First-principles data

AgAl₆ in R3̄, (112̄0) surface plane, 11.3 Å film by revPBE → electronic DOS in a window of about ±0.2 eV centered on the Fermi energy 0.400 states/eV per atom
AgAl in P-6m2, (11-20) surface, 8.8 Å film by revPBE+D3(BJ) → theoretical VBM–CBM gap 0.0 eV
ScAl3N4 in Pm-3m by DFT-PBEsol → bulk modulus B0 242 GPa
LiPd₇ in Fm3̄m, Mg on the Li site, 1 in 4 by DFT-r2SCAN → a 7.782 angstrom, average distance from the impurity site to the 12 nearest atoms 2.767 angstrom, ΔV/V (per-atom volumes) 0.700 %
CaCu5-type GdCo₅ by DFT-PBEsol → cell volume per atom 13 Å³ per atom [measured: volume 14.12 Å³/atom (diffraction)]
TiCrO₄ in Cmmm, (010) surface plane, 13.0 Å film by DFT-PBE → average distance from each atom to its closest neighbor 1.881 angstrom, film thickness measured between the outermost atomic centers 12.27 angstrom, smallest interatomic separation 1.797 angstrom
Heusler VMn₂Al, (110) surface plane, 6.1 Å film by DFT-PBEsol (remark: doubtful) → E_vac − EF 4.9 eV
Sn₄S₂Te₅Se in Pm by LAK (remark: doubtful: it includes the strain energy of another functional's geometry) → alloy formation enthalpy from the P2/m parent compounds Sn₂SSe₃ and Sn₂STe₃ 21.84 meV atom⁻¹